First-principles data

La5AlO9 (space group R3) / GGA-PBEsol / crystal density: 6.193 g/cm^3 / average nearest-neighbor distance ⟨d_NN⟩: 2.161 Å / unit-cell edge length a: 6.511 Å / c-axis length: 18.96 Å / average distance from the Al site to its 4 nearest neighbors: 1.801 Å
gold(I) oxide (space group Pn-3m) / r2SCAN meta-GGA / shear modulus (VRH average): 4.99 GPa / Hill-averaged Young's modulus: 14.76 GPa / elastic modulus C11: 120.0 GPa / elastic modulus C12: 111.8 GPa / elastic modulus C44: 5.70 GPa
Sr2ZrTiO6 (space group P4mm), 6 GPa / PBE0 / calculated minimum direct band gap: 4.954 eV
L12 Pt3Ga (space group Pm-3m) / r2SCAN meta-GGA / D(E) averaged from about 0.2 eV below to about 0.2 eV above E_F: 0.641 states/eV per atom / mean Fermi speed: 3.662 10⁵ m/s
Sr2HfTiO6 (space group P4/mmm), under biaxial strain of -0.8% in the (001) plane / PET-MAD-S 1.6 (machine-learned potential) / average volume per atom: 12.8 Å³ per atom
double perovskite Ba2ScTaO6 / MACE-MPA-0 (machine-learned potential) / average volume per atom: 14.4 Å³ per atom
AlB7N8 (space group Cm), 1 GPa / PBE+D3(BJ) / distance from N to its farthest first-shell neighbor: 1.521 Å / volume change: -3.401 %
rock-salt scandium nitride / PW91 (remark: without LO-TO splitting) / highest phonon wavenumber at q = 0 (without LO–TO splitting): 293 cm⁻¹; vs measured: ScN (Fm-3m): highest zone-centre phonon = 340.7 cm⁻¹ (film, spectroscopic ellipsometry)